Computed values

| formula | symmetry | case | expt. | functional | result |
|---|---|---|---|---|---|
| alpha-SrAl$_2$O$_4$ | - | - | volume = 13.71 Å³/atom (diffraction) | GGA-PBEsol | atomic volume 13.6 Å^3/atom |
| PtCu3 | C2/m | on the lattice of PtAu3 | - | r²SCAN | electronic DOS in a window of about ±0.2 eV centered on the Fermi energy 0.412 states/eV per atom; ⟨v$_F$⟩ 6.355 10⁵ m/s |
| La-Co-In compound LaCoIn$_5$ | P4/mmm | - | - | PBEsol+DMFT | calculated bandgap 0.00 eV |
| ordered In$_{0.25}$Ga$_{0.5}$Al$_{0.25}$P | P-42m | - | - | r²SCAN | atomic volume 21.6 Å^3/atom |
| Pt3Cd | Pm-3m | on the lattice of Pt3Ag | - | HSE06 | calculated bandgap 0.00 eV |
| WRe$_2$S$_5$Te | P3m1 | - | - | LDA | formation energy per atom -0.52 eV/atom |
| Au-Cd compound Au$_2$Cd$_3$ | P-3m1 | - | - | HSE06 | calculated bandgap 0.00 eV |
| TiW$_2$MoS$_2$Se$_6$ | Pmm2 | - | - | r2SCAN+D3(BJ) | formation energy per atom -0.83 eV/atom |
| silver tin fluoride (AgSnF$_6$) | P-1 | under biaxial strain of +3% in the (001) plane | AgSnF6 (P-1): a = 5.204, b = 5.253, c = 5.632 Å (powder, on the paper's own axes) | r²SCAN | cell parameter along the c axis 5.627 Å; ρ 4.653 g/cm^3; average nearest-neighbor distance 1.991 Å; distance from tin to the closest atom in its first coordination shell 1.934 Å; longest center-to-vertex distance in the Sn coordination polyhedron 2.002 Å; strain perpendicular to the (001) plane -2.180 % |
| CaInSeS | R3m | - | - | HSE06 | bulk modulus B 52 GPa |
| barium copper hafnium sulfide (BaCu$_2$HfS$_4$) | I222 | +1.2% uniaxial strain parallel to [100] | - | HSE06 | calculated smallest direct gap 2.508 eV |
| Au4Se4Br3F | P1 | - | - | GGA-PBEsol | transverse elastic wave velocity in the polycrystal 1.001 km/s; Debye characteristic temperature from elastic data 110.3 K |